We ran HSE03 on L12 Fe3Ga (Pm-3m) (-1% biaxial strain in the (001) plane) and found that its atomic volume is 13.1 Å³ per atom. In the lab, unstrained Fe3Ga (Pm-3m) shows a volume of 12.67 Å³/atom (diffraction).
When Al3PAsSb (No. 20) is calculated with PET-OMAD-S (machine-learned potential), the E_form is -0.35 eV per atom.
We ran rVV10 on Sr2GeI6 (R-3m) and found that its hole effective mass (harmonic mean over directions) is 1.726 m0, its arithmetic mean of the Voigt and Reuss shear moduli is 7.64 GPa, its VRH Young's modulus is 19.73 GPa, its single-crystal elastic constant C11 is 29.54 GPa and its single-crystal elastic constant C12 is 9.81 GPa.
When ordered Cd0.5Zn0.5S0.25Se0.75 (No. 156) is calculated with PBEsol, the ΘD (elastic) is 224.6 K.
We ran AM05 on ScLiO2 (No. 166) (remark: doubtful: it includes the strain energy of another functional's geometry) and found that its E_form is -2.82 eV per atom.
When Sr2LiSi (Amm2) (on the lattice of Sr2CuSi) is calculated with PBEsol, the theoretical bandgap energy is 0.00 eV.
When In3BP4 (No. 115) (constrained to the Ga3BP4 lattice) is calculated with PBEsol, the N(E) within ~0.2 eV of EF is 0.083 states/eV per atom.
When La2Mn2O3Te2 (No. 71) is calculated with HSE06, the E_form is -2.33 eV per atom.
When KGaGeSeS3 (No. 1) is calculated with PBEsol, the atomic volume is 27.2 Å³ per atom.
We ran r2SCAN on Ga4Al2PSb5 (P3m1) and found that its E_form is -0.24 eV per atom.
We ran MACE-MPA-0 (machine-learned potential) on GdSiO (No. 12) (+2% axial strain along [11-20] at fixed cross-section) and found that its highest Γ-point phonon frequency of the simulation cell is 459.6 cm-1, its energy relative to the unstrained structure is 4.248 meV atom⁻¹ and its uniaxial normal stress (compression negative) is 3.739 GPa.
When Sc3CoRuNi (I4/mmm) is calculated with PBEsol, the E_form is -0.49 eV per atom.